First-principles data

SrHfO3 [Pnma], +3.6% biaxial strain in the (001) plane / DFT (PBEsol) / volume: 14.1 Å³ per atom
HfN$_{3}$NbTi [#107] / DFT (PBEsol) / density of states within about 0.2 eV of the Fermi level: 0.367 states/eV per atom
Co$_{2}$PdRuSi$_{8}$ [#47], at 8 gigapascals / DFT (PBEsol) / volume: 13.2 Å³ per atom
CdZnSSe [P3m1] / DFT (PBEsol) / formation energy: -0.60 eV per atom
BiHfKO$_{6}$Sr [#216] / DFT (PBE) / density: 6.963 g/cm³ / mean distance to the nearest neighbour: 2.248 Å / lattice constant a: 8.349 Å / mean distance from the Hf site to its 6 nearest neighbours: 2.067 Å
Pt$_{2}$SSe$_{2}$Te [#156] / HSE06 hybrid DFT / calculated band gap: 0.00 eV
ordered MoS$_{1.5}$Se$_{0.5}$ [#164] / PBE+D3(BJ) / formation energy: -0.93 eV per atom
InScO3 [R-3] / DFT (PBEsol) / formation energy: -2.63 eV per atom
CaH2GeO4 [I-42d], at 3 GPa / DFT (PBEsol) / calculated band gap: 4.28 eV
tantalum disulfide, two-dimensional crystal, cell parameters taken from TaSe$_{2}$ / DFT (PBEsol) / work function: 5.13 eV
Ba$_{2}$H$_{3}$NO$_{6}$ [#189] / DFT (PBEsol) / volume: 12.9 Å³ per atom; vs measured: volume = 13.09 Å³/atom (150 K, diffraction)
As$_{3}$Cd$_{4}$K [#166] / PET-OMAD-S (machine-learned potential) / volume: 25.7 Å³ per atom; vs measured: volume = 25.91 Å³/atom (200 K, diffraction)
Al$_{9}$CrMnZn [#187] / SevenNet-0 (machine-learned potential) / elastic constant C44: 14.18 GPa
Fe$_{2}$Mn [#164], (0001)-plane biaxial strain: -3%, cell clamped out of plane / DFT (PBEsol) / mean distance to the nearest neighbour: 2.335 Å / shortest distance from Mn to its first shell of neighbours: 2.333 Å / longest distance from Mn to its first shell of neighbours: 2.418 Å
rhombohedral TiW2NbCo8 [R3m] / DFT-LDA / density of states within about 0.4 eV of the Fermi level: 1.523 states/eV per atom / spin polarisation near the Fermi level: -0.62 % / largest spin moment on one atom: 0.024 μB
NaCO2 [P21/c], -0.5% uniaxial strain along [010] / DFT (PBEsol) / lattice constant a: 3.472 Å / lattice constant b: 5.237 Å / lattice constant c: 10.43 Å / density: 2.349 g/cm³ / mean distance to the nearest neighbour: 1.529 Å / shortest distance from Na to its first shell of neighbours: 2.321 Å; vs measured: NaCO2 (P21/c): a = 3.482, b = 5.262, c = 10.432 Å (X-ray powder diffraction, on the paper's own axes)